At the PET-OMat-S+D3(BJ) (machine-learned potential) level, rhombohedral magnesium silicon nitride [#160] shows a lowest Γ-point phonon frequency excluding acoustic modes (imaginary reported as negative) of 201.6 1/cm. At the PET-OMat-S+D3(BJ) (machine-learned potential) level, AlB5N6 [Amm2] shows an E$_{form}$ of -1.07 eV per atom. According to GGA-PBE, SnGeS2 [R3m] has a C$_{13}$ of 24.89 GPa, a C$_{33}$ of 34.74 GPa, a C$_{44}$ of 25.83 GPa, a polycrystalline Poisson's ratio ν (Hill average) of 0.259, a polycrystalline longitudinal sound velocity of 3.737 km/s and a polycrystalline shear wave velocity of 2.131 km/s. As measured, unstrained Ge (4-layer polytype, P63/mmc) has a highest zone-centre phonon of 299 cm⁻¹ (powder, Raman). According to GGA-PBE, hexagonal-diamond Ge [P63/mmc] (-2.25% uniaxial strain along [11-20]) (remark: without LO-TO splitting) has a highest phonon wavenumber at q = 0 (without LO–TO splitting) of 287 1/cm.